Simulation summary

| formula | space group | system | method | remark | result | experiment |
|---|---|---|---|---|---|---|
| W3Ag | Fm-3m | - | DFT-LDA | doubtful | average vF 2.459 10⁵ m/s | - |
| Hg2Mg3Se5 | R3m | - | DFT (r2SCAN) | - | computed band gap 0.56 eV | - |
| Mn5S6 | P-31c | - | SevenNet-l3i5 (machine-learned potential) | not the ground state | elastic modulus C44 24.46 GPa; Hill-averaged Poisson ratio 0.306; polycrystalline longitudinal sound velocity 4.834 km/s; transverse acoustic velocity vT in polycrystalline form 2.558 km/s; elastic-constant Debye temperature TD 329.0 K | - |
| AmCl2 | P21/c | - | HISS | - | highest spin moment of any atom 6.550 Bohr magnetons | - |
| Pb6S2SeTe3 | C2/m | +1.5% biaxial strain in the (001) plane | hybrid DFT (HSE06) | - | computed band gap 1.00 eV | - |
| Y4Hf3 | I4/mmm | +3% biaxial strain in the (001) plane, other dimensions held | hybrid DFT (HSE06) | - | strain energy 20.08 meV per atom; mean in-plane stress (negative in compression) 3.439 GPa | - |
| TiTa2Si2C5 | P3m1 | at 20 GPa | hybrid DFT (HSE06) | - | computed band gap 0.00 eV | - |
| Au9MnNb2 | P4/mmm | - | DFT (PBEsol) | - | spin polarization P close to the Fermi level -13.46 %; highest spin moment of any atom 4.264 Bohr magnetons | - |
| CdBaNH | P63mc | - | WC | - | optical absorption threshold at 10 per micron 2.382 eV; R(589 nm) 28.53 %; optical constant n at 589 nm 3.266; k (589 nm) 0.282; optical constant n at 193 nm 1.636; k (193 nm) 1.361 | - |
| Fe3Ge | Pm-3m | +3% biaxial strain in the (001) plane | MACE-MPA-0 (machine-learned potential) | - | volume 12.3 Å³/atom | unstrained Fe3Ge (P63/mmc): volume = 12.21 Å³/atom (diffraction) |
| C2H7N3O2 | P-1 | - | HSE06+D3 | - | computed band gap 5.18 eV | - |
| BaSb2Nb2O9 | I4/mmm | - | rev-vdW-DF2 | - | volume 13.3 Å³/atom | - |
| ordered Sn0.5Si6.5Pb | P-42m | - | B1WC | - | computed smallest valence-to-conduction band gap at the same k-point 0.179 eV | - |
| Ga2AlAs3 | I-4m2 | +2.4% biaxial strain in the (001) plane, other dimensions held | DFT (r2SCAN) | - | strain energy 12.87 meV per atom; mean in-plane stress (negative in compression) 3.659 GPa | - |
| Ni2RuAlC | P4/mmm | - | DFT (r2SCAN) | - | formation energy per atom -0.21 eV per atom | - |
| Bi2CdK2Rb2 | R-3m | +1% biaxial strain in the (10-10) plane | hybrid DFT (HSE06) | - | computed smallest valence-to-conduction band gap at the same k-point 0.894 eV | - |
| InCd2SbO6 | R3 | +2.25% uniaxial strain along [0001] | hybrid DFT (HSE06) | - | a-axis lattice constant 5.515 Å; c 14.48 Å; crystallographic density Dx 7.282 g/cm^3; average nearest-neighbor distance 2.056 Å; minimum first-shell distance around Sb 1.985 Å; d_max from Sb to its first coordination shell 2.015 Å | unstrained InCd2SbO6 (rhombohedral Mg3TeO6 type, R-3): density = 7.01 g/cm³ (X-ray density) |
| ordered Sn0.5Ge0.5Se | Pm | +1.5% uniaxial strain along [010] | r²SCAN+rVV10 | doubtful | effective mass of electrons 0.24 m_0 | - |
| AlCd2NaTe4 | I-42m | - | DFT-LDA | doubtful: it includes the strain energy of another functional's geometry | formation energy per atom -0.47 eV per atom | - |
| C18H10Cl2N2O4 | P21/c | at 4 GPa | rVV10 | - | lowest Γ-point phonon frequency excluding acoustic modes (imaginary reported as negative) 51.59 cm⁻¹ | - |
| Bi2O2Se | I4/mmm | -2.4% uniaxial strain along [100] | DFT (PBEsol) | - | effective mass of electrons 0.16 m_0 | unstrained Bi2O2Se (I4/mmm): electron mass = 0.37 m_e (along c) |
| W3Ta2N5 | Amm2 | - | DFT (r2SCAN) | - | electronic density of states near the Fermi level (within about 0.2 eV) 0.374 states/eV per atom | - |
| C10H4Br2N4S4 | P21/c | - | HSE06+D3(BJ) | - | volume 15.0 Å³/atom | volume = 15.41 Å³/atom (296 K, diffraction) |
| YCdAsO | P4/nmm | on the lattice of YZnAsO | DFT (r2SCAN) | doubtful | hole conductivity effective mass (directional harmonic mean) 0.341 m_0 | - |
| ordered In0.5Ga0.5Se | P4/mmm | - | PET-OMat-S (machine-learned potential) | - | lowest Γ-point phonon frequency excluding acoustic modes (imaginary reported as negative) 44.42 cm⁻¹ | - |
| BiLaO3 | P-3m1 | - | DFT (r2SCAN) | - | computed band gap 2.80 eV | - |
| Ga6NiSr | P4/mmm | on the lattice of CaNiGa6 | DFT (PBEsol) | - | computed band gap 0.00 eV | - |
| Al5CuCo4 | R-3m | +1% biaxial strain in the (0001) plane | CHGNet 0.3.0 (machine-learned potential) | - | volume 12.0 Å³/atom | - |
| MgCdTe2 | Amm2 | - | revM11 | - | optical absorption threshold at 10 per micron 6.556 eV; R(589 nm) 10.87 %; optical constant n at 589 nm 1.984; k (589 nm) 0.000; optical constant n at 193 nm 2.643; k (193 nm) 0.053 | - |
| Ga2Sb2Se3Te3 | P2/m | - | HSE06+D3(BJ) | - | electronic density of states near the Fermi level (within about 0.2 eV) 0.351 states/eV per atom | - |
| NbW4Mo | C2/m | - | DFT (r2SCAN) | - | incompressibility 288 GPa | - |
| TiB | Pnma | - | CHGNet 0.3.0 (machine-learned potential) | - | volume 10.7 Å³/atom | volume = 10.67 Å³/atom (diffraction) |